r2SCAN gives Mo2Pd3 [I4/mmm] a ρ of 11.35 g/cc, a signed distance to the hull of all other phases (positive above) of 55 meV atom⁻¹, an E_coh per atom of 4.73 eV/atom and a DOS at E_F of 0.95 per eV per atom. r2SCAN predicts that BiCd2AlO6 [R3] has an average volume per atom of 12 A^3/atom. r2SCAN+rVV10 gives Li₂W₂O₇ [P1̄, no. 2] a ρ of 6.14 g/cc, a signed distance to the hull of all other phases (positive above) of 0 meV atom⁻¹ and an E_coh per atom of 6.04 eV/atom. r2SCAN gives Hf₈C₄N₃ (201̄) [C2/m, no. 12] a specific surface energy of 1.9 J m⁻². RPBE predicts that Na₂Bi (110) [Immm, no. 71] (remark: relaxed again to a volume 9% larger than its try's) has a hydrogen adsorption energy calculated with the RPBE functional of 0.22 eV, a CH₃ adsorption energy (RPBE) of 1.14 eV and a RPBE-calculated ΔE_ads(H) − ΔE_ads(CH₃) of -0.92 eV. r2SCAN gives Hf2AlSi2 [P4/mbm] an average volume per atom of 17 A^3/atom. derived from a search for surface states (r2SCAN) predicts that MgZn2S3 [Cmc21] (remark: may differ on a face or cut of like energy) has a bulk bandgap retention at the surface with a semilocal functional of 100 %. r2SCAN predicts that the (103) surface of Zr4PtGa [I422] has a work function Φ of 3.8 eV. r2SCAN+rVV10 predicts that Cs₃La₃HgCd₂Se₉ [Cmcm, no. 63] has a ρ of 5.39 g/cc, a signed distance to the hull of all other phases (positive above) of 0 meV atom⁻¹ and an E_coh per atom of 3.97 eV/atom. r2SCAN predicts that La₃VO₆ [Cmc2₁, no. 36] (remark: without LO-TO splitting) has a maximum zone-center phonon frequency (no LO-TO splitting) of 630 cm^-1. HSE06 predicts that ordered Mg₀.₂Zn₀.₈Se [P3m1, no. 156] has a computed E_gap of 2.5 eV. r2SCAN+rVV10 predicts that ordered In₀.₈₇₅Al₀.₁₂₅As (110) [F4̄3m, no. 216] has a specific surface energy of 0.7 J m⁻². band alignment in G0W0 (on r2SCAN's bands) predicts that the (110) surface of In2SbP [I-42d] has a G0W0 ionization potential of 5.50 eV and an E_vac − E_CBM (G0W0, most stable face) of 4.78 eV. r2SCAN predicts that Ba₃SrNb₂O₉ [P3̄m1, no. 164] has a computed E_gap of 3.5 eV. r2SCAN predicts that NaNdO₂ [I4₁/amd, no. 141] has a shear modulus of elasticity of 46 GPa and a tensile modulus of 118 GPa. HSE06 predicts that ordered Mg₀.₇₅Zn₀.₂₅Se [Pmn2₁, no. 31] has a computed E_gap of 3.3 eV. r2SCAN predicts that the (01-1) surface of Tl3GeTe3 [P-1] has a molecular CH₄ adsorption energy (DFT, r2SCAN) of -0.07 eV. HSE06 gives Na₂GeSe₃ [P2₁/c, no. 14] an average volume per atom of 27 A^3/atom. r2SCAN, against HSE06's band edges predicts that Mg_Al in dmitryivanovite (CaAl₂O₄) has a defect-related photoluminescence (PL) peak energy of 2.83 eV and a classical capture barrier of 1.42 eV. r2SCAN+rVV10 gives Sc₂OsAu [Fm3̄m, no. 225] a ρ of 11.32 g/cc, a signed distance to the hull of all other phases (positive above) of 95 meV atom⁻¹, an E_coh per atom of 5.83 eV/atom and a DOS at E_F of 0.55 per eV per atom. rev-vdW-DF2 gives cubic GeTe an average volume per atom of 27 A^3/atom. Experimentally, it has a volume of 27.16 Å³/atom (diffraction). r2SCAN+rVV10 gives Cs₂KSbBr₆ (311) [Fm3̄m, no. 225] a specific surface energy of 0.2 J m⁻². r2SCAN gives LiGdCu₂Sb₂ [P3̄m1, no. 164] a formation energy of -0.6 eV/atom. r2SCAN gives wurtzstannite Cu₂HgGeS₄ (230) a specific surface energy of 0.3 J m⁻². r2SCAN gives Mg₂HgZnS₄ [I4̄2m, no. 121] a degree of elongation of the equilibrium particle shape of 1, a flatness of the Wulff polyhedron of 1.02, a Wulff area fraction of the main facet family of 65 %, an average surface energy of the equilibrium crystal shape of 0.529 J m⁻², a 5 nm particle formation energy of -1.016 eV/atom and a sphericity of the Wulff shape of 0.91. r2SCAN+U predicts that VO₂(B) [C2/m, no. 12] has a maximum atomic magnetic moment μ_max of 1.05 μ_B, a magnetization of 0.34 T, an abs((N_↑ − N_↓)/(N_↑ + N_↓)) at E_F of 100 % and an energy by which FM order is favored over the best competing order of 7 meV per magnetic atom. r2SCAN gives Ca₂NBr (0001) [R3̄m, no. 166] (remark: may be polar) a specific surface energy of 1.4 J m⁻². r2SCAN+U+rVV10 predicts that MnMoTeO₆ (001) [P2₁2₁2, no. 18] has a specific surface energy of 0.3 J m⁻². r2SCAN predicts that TlAs3O8 [P-3] has an energy of the self-trapped hole level above the valence band maximum of 2.05 eV, a self-trapping energy E_ST of a hole of 0.90 eV and a STH level depth on oxygen of 0.00 eV. r2SCAN predicts that PtGe₂ (001) [Pnnm, no. 58] has a specific surface energy of 1.1 J m⁻². r2SCAN gives Hf₃Ge [Pm3̄m, no. 221] a formation energy of -0.3 eV/atom. HSE06 predicts that Ba₂ThO₄ [Pbca, no. 61] has a computed minimum direct band gap of 4.78 eV and a computed band-gap energy (incl. SOC) of 4.45 eV.